Calculated properties

Calculations on TiSi [Cmmm] (+1% biaxial strain in the (010) plane) with MACE-MPA-0 (machine-learned potential) yield an energy relative to the unstrained cell of 1.029 meV/atom and a mean in-plane stress, positive in tension of 0.960 GPa.

With HSE06@PBE, we obtain for Ga3AsP2O12 [C2] (+0.8% biaxial strain in the (001) plane) a computed band gap of 5.81 eV.

With DFT (r2SCAN), we obtain for LaYAlScO6 [R3] a formation energy of -3.59 eV per atom.

Calculations on Cd3F2Br2Cl2 [Fmmm] (-0.5% uniaxial strain along [001]) with DFT-LDA (remark: doubtful) yield a hole mass (harmonic mean over directions) of 0.650 m_e.

With DFT (PBEsol), we obtain for Li8PbO6 [R-3] a computed smallest direct gap of 2.415 eV.

Calculations on IrCu [C2/m] with r2SCAN+D3(BJ) yield a density of states within about 0.2 eV of the Fermi level of 1.200 states/eV per atom.

Calculations on LuInGa2O6 [R3] with MACE-MPA-0 (machine-learned potential) yield a lowest optical phonon at the zone centre (negative if imaginary) of 122.8 cm⁻¹.

Calculations on Cu (at 10 GPa) with rSCAN yield a density of states within about 0.2 eV of the Fermi level of 0.273 states/eV per atom and a mean Fermi velocity of 11.73 10⁵ m/s.

Calculations on HfTa3NbC5 [Imm2] with DFT (PBE) yield a lattice constant a of 3.187 Å, a lattice constant b of 4.510 Å, a lattice constant c of 15.94 Å, a density of 12.67 g/cm³, a mean distance to the nearest neighbour of 2.241 Å and a shortest distance from Nb to its first shell of neighbours of 2.249 Å.

With DFT (r2SCAN), we obtain for Ag2TaNbO6 [R3] (remark: doubtful: it includes the strain energy of another functional's geometry) a formation energy of -2.12 eV per atom.

With MACE-MPA-0 (machine-learned potential), we obtain for Li2TaNbO6 [R-3] (-4.5% biaxial strain in the (0001) plane) a volume of 10.4 Å³ per atom.

With vdW-DF-cx, we obtain for CsPbF3 [Amm2] a volume of 22.5 Å³ per atom. Measurements on CsPbF3 (Pm-3m) find a volume of 22.12 Å³/atom (diffraction).